Simulation summary

| Compound | Space group | experiment | Method | Remark | Mean atomic volume [Å³/atom] |
|---|---|---|---|---|---|
| chalcopyrite GaCuS₂ | - | volume = 18.72 Å³/atom (diffraction) | revTPSS | - | 18.8 |
| LiV3O8 | P21/m | volume = 11.48 Å³/atom (diffraction) | rVV10 | - | 11.4 |
| AlB2-type UB₂ | - | volume = 11.28 Å³/atom (diffraction) | PET-OMat (a learned potential that was trained on PBE), at its own relaxed structure and not DFT's | - | 11.0 |
| C15 Co₂Sc | - | volume = 13.63 Å³/atom (diffraction) | MACE-MPA-0 (a learned potential that was trained on PBE), at its own relaxed structure and not DFT's | - | 13.7 |
| MnP-type IrSi | - | volume = 13.99 Å³/atom (diffraction) | HSE | - | 13.9 |
| Al | Fm-3m, no. 225 | volume = 16.41 Å³/atom (diffraction) | BLYP | - | 17.4 |
| monoclinic MoO₂ | P2₁/c, no. 14 | volume = 10.96 Å³/atom (diffraction) | revPBE+D3 | - | 11.0 |
| Zn₂MoO₇Te | P2₁, no. 4 | volume = 14.14 Å³/atom (293 K, diffraction) | HSE06+D3 | D3 may have made this false | 13.8 |
| α-Cs3Sb2Cl9 | P321 | volume = 33.68 Å³/atom (diffraction) | r2SCAN+rVV10 | - | 32.1 |
| RTP (RbTiO₅P) | - | volume = 13.91 Å³/atom (293 K, diffraction) | vdW-DF-cx | - | 13.9 |
| tetragonal InTlTe₂ | - | volume = 32.28 Å³/atom (diffraction) | HSEsol | - | 31.9 |
| chalcopyrite AlAgTe₂ | - | volume = 29.31 Å³/atom (diffraction) | PBE0 | - | 30.8 |